Computed values

In$_5$AlAs$_6$ (space group Cm, monoclinic), +1.5% axial strain in the [100] direction
functional: GGA-PBE
E(ε) − E(0): 1.528 meV atom⁻¹
uniaxial normal stress (compression negative): 1.143 GPa

InN (space group F-43m)
functional: LAK
cell volume per atom: 16.3 Å3/atom
lab value: InN (P63mc): volume = 15.39 Å³/atom (diffraction)

aluminum monosulfide (space group P6$_3$mc, hexagonal)
functional: r2SCAN+D3(BJ)-ATM
calculated E$_g$: 1.78 eV

magnesium tin nitride (space group I$\bar{4}$2d, tetragonal)
functional: GGA-PBE
calculated lowest direct bandgap: 1.000 eV
lab value: MgSnN2 (alloy, Fm-3m): band gap = 2.3 eV

ordered Mo$_{0.5}$W$_{0.5}$O$_3$ (space group Amm2, orthorhombic), biaxially strained by +0.8% in the (001) plane
functional: GGA-PBE
remark: doubtful
hole effective mass (harmonic mean over directions): 1.664 m₀

VNbO$_4$ (space group I$\bar{4}$m2, tetragonal), ↑↓↑↓ spin stacking of (001) planes
functional: GGA-PBEsol
cell volume per atom: 11.9 Å3/atom

cubic perovskite CsCaF3 (space group Pm-3m), +3% biaxial strain in the (001) plane
functional: PET-OMAD-S+D3(BJ) (machine-learned potential)
E(ε) − E(0): 11.78 meV atom⁻¹
direction-averaged in-plane stress σ$_{ip}$ (positive for tension): 3.319 GPa

iron(III) bromide (space group R$\bar{3}$, rhombohedral)
functional: rev-vdW-DF2
remark: not the ground state
crystallographic density D$_x$: 4.547 g/cm3
average distance from each atom to its closest neighbor: 2.547 Å
cell parameter a: 6.387 Å
lattice constant c: 18.33 Å
average of the 6 shortest interatomic distances from the Fe site: 2.547 Å
lab value: density = 4.5 g/cm³ (hexagonal), a = 6.42, c = 18.4 Å (α-TiCl3 type, X-ray diffraction)

Nb$_2$Si$_3$C$_3$Sn$_2$ (space group R3m, rhombohedral)
functional: GGA-PBEsol
density of electronic states g(E) within roughly 0.2 eV on either side of the Fermi level: 0.568 states/eV per atom

trigonal selenium
functional: LAK
remark: doubtful: it includes the strain energy of another functional's geometry
relative energy vs. the C2/m polymorph: -303.7 meV atom⁻¹

SnGe$_4$Si$_7$ (space group Cm, monoclinic), +1.5% axial strain in the [010] direction
functional: r²SCAN
calculated E$_g$: 0.49 eV

indium oxyfluoride (space group Fddd, orthorhombic)
functional: r2SCAN+D3(BJ)-ATM
cell volume per atom: 12.6 Å3/atom
lab value: volume = 12.48 Å³/atom (diffraction)